Simulation summary

vanadium cobalt silicide VCoSi in R3̄m, no. 166; r²SCAN+rVV10 (remark: doubtful: the gap is so narrow that the bands may be inverted); hole mass (harmonic mean over directions) 1.269 m_e
BaNiGa₃ intermetallic in I4mm, no. 107, (100) slab, 8.8 Å thick; hybrid DFT (HSE06) (remark: doubtful); density of states within about 0.2 eV of the Fermi level 0.466 states/eV per atom
cesium potassium bromide CsK₂Br₃ in P3̄m1, no. 164, neutral cesium monovacancy (VCs), periodic cell with 24 atoms; DFT (r2SCAN); mean outward shift of the defect site's first shell of neighbours 0.127 Å; largest shift of a host atom 0.128 Å
Ta₆Al₇ intermetallic in R3̄m, no. 166; DFT (PBEsol); density of states within about 0.4 eV of the Fermi level 0.585 states/eV per atom; shear modulus (Hill average) 99.13 GPa; Young's modulus (Hill average) 248.6 GPa; elastic constant C11 315.2 GPa; elastic constant C12 96.67 GPa; elastic constant C13 93.39 GPa
Ta₇V₆ intermetallic in R3̄m, no. 166, (101̄1) slab, 12.9 Å thick; DFT (r2SCAN); surface energy 2.81 J/m²
BrKO₃ in R3m, no. 160, (112̄0) slab, 5.9 Å thick; HSE06@PBE; computed smallest direct gap 6.085 eV
PdPtSn2S8 in P-1; rev-vdW-DF2; mean electron effective mass 0.59 electron masses
LuPb₂ intermetallic in I4/mmm, no. 139, (100) slab, 11.5 Å thick; r²SCAN+SOC; density of states within about 0.2 eV of the Fermi level 0.827 states/eV per atom
double perovskite Ca₂CoO₆Te, substitutional strontium impurity at the calcium site (SrCa), 1 of 8 replaced; optPBE-vdW (remark: doubtful: it includes the strain energy of another functional's geometry); substitution energy 0.30 eV
NiCu, (001) film, about 12 Å thick, with Mn for the outermost Cu; DFT (PBEsol); work function 4.58 eV
yttrium iron nickel germanide Y₂FeNiGe₄ in Amm2, no. 38, (010) slab, 10.2 Å thick; DFT (PBEsol) (remark: doubtful); computed band gap 0.00 eV
Rb2PdH4 in P42/mnm, (100) surface, 11.6 Å film; r²SCAN+D3(BJ); electron affinity 1.34 eV
ZnGa2S2Te2 in P1, neutral S vacancy (site 2 of 2), 35-atom cell, from the pure elements; DFT (r2SCAN); formation energy 2.85 eV
cesium lanthanum telluride CsLaTe₂ in P6₃/mmc, no. 194, neutral tellurium monovacancy (VTe), 32-atom supercell, elemental reference states; hybrid DFT (HSE06) (remark: doubtful: it includes the strain energy of another functional's geometry); formation energy 4.44 eV
F₁₈Li₆SiSn₂ in P3, no. 143; evGW0@PBEsol; computed band gap 10.97 eV
ScTiPd₂ intermetallic in P4/mmm, no. 123, neutral scandium monovacancy (VSc), periodic cell with 32 atoms; r²SCAN+rVV10+SOC; density of states within about 0.4 eV of the Fermi level 0.942 states/eV per atom
Ru₂Co₃Cu₅ intermetallic in P6̄m2, no. 187, substitutional iron impurity at the ruthenium site (FeRu), 25% Fe doping; DFT (r2SCAN); density of states within about 0.4 eV of the Fermi level 0.661 states/eV per atom; spin polarisation near the Fermi level -19.06 %; net spin moment of the cell 13.07 μB; largest spin moment on one atom 2.947 μB
SrMg2Rh in Cmcm; hybrid DFT (HSE06); density of states within about 0.2 eV of the Fermi level 0.413 states/eV per atom
Hf2Mo3Cr in R-3m; DFT (r2SCAN); lattice constant a 5.292 Å; lattice constant c 12.69 Å
Ca2Ir2In in P4/mbm; DFT (r2SCAN); lattice constant a 6.918 Å; lattice constant c 4.563 Å; density 8.810 g/cm³; mean distance to the nearest neighbour 2.740 Å; shortest distance between two atoms 2.474 Å
Ag2HgGeTe4 in I-42m, (100) surface, 15.8 Å film; HSE12s; computed band gap 1.03 eV
BiP₂Te₃Y₆ in P1̄, no. 2; DFT (r2SCAN); density of states within about 0.4 eV of the Fermi level 0.322 states/eV per atom
La₂In₃Al intermetallic in Fmmm, no. 69; BEEF-vdW; density of states within about 0.4 eV of the Fermi level 0.641 states/eV per atom
KMnF3 in I4/mcm; MS-PBEl; largest spin moment on one atom 4.568 μB [experiment: KMnF3 (Pnma): ordered moment = 4.8 μB (for Mn, 10 K, neutron powder diffraction)]
Bi₂In₃SbTe₉, neutral bismuth monovacancy (VBi) in a sheet, periodic cell with 30 atoms; TASK (remark: doubtful); work function 4.54 eV
iridium copper boride IrCuB in Fdd2, no. 43, neutral native copper interstitial (Cuᵢ), 24-atom supercell, elemental reference states; PET-OMat-S (machine-learned potential); formation energy 1.32 eV
O₂Te in Pmc2₁, no. 26; HSE06+D3 (remark: doubtful: two programs disagree under rev-vdW-DF2); lattice constant b 4.367 Å; lattice constant c 8.039 Å
Pd₅CuIn₄ intermetallic in P4/mmm, no. 123, (110) slab, 9.1 Å thick; DFT (PBEsol); work function 4.62 eV
lanthanum copper gallium germanide LaCu₂GaGe in P4/nmm, no. 129, substitutional aluminum impurity at the gallium site (AlGa), 25% Al doping; DFT (LDA); density of states within about 0.4 eV of the Fermi level 0.428 states/eV per atom
niobium nickel germanide NbNiGe in Pnma, no. 62, (100) slab, 6.2 Å thick; PET-MAD-S 1.6 (machine-learned potential); surface energy 2.67 J/m²
Ge₃N₈SiZr₂ in Imm2, no. 44, neutral nitrogen monovacancy (VN) (next to 3 Ge), 28-atom supercell, elemental reference states; hybrid DFT (HSE06) (remark: doubtful: it includes the strain energy of another functional's geometry); formation energy 1.50 eV
F₂MnS₆ in C2/m, no. 12, atomically thin sheet, thickness 1 layer; DFT (LDA) (remark: not the ground state); largest spin moment on one atom 4.710 μB